Computed values

Formula  Symmetry  Theory  Result  lab value
MnSeO₄ (manganese(II) selenate)  Cmcm  DFT (PBE)  cell volume per atom 13.7 Å3/atom  MnSeO4 (Pnma): volume = 13.39 Å³/atom (diffraction)
NaNi₂AlO₆  C2/c  r2SCAN+rVV10  formation energy per atom -1.73 eV atom⁻¹  -
CsAuSe₃  C2/c  DFT (PBE)  formation energy per atom -0.51 eV atom⁻¹  -
Ce₂Ir₅B₂  R3̄m  DFT (PBE)  cell volume per atom 15.4 Å3/atom  volume = 15.16 Å³/atom (diffraction)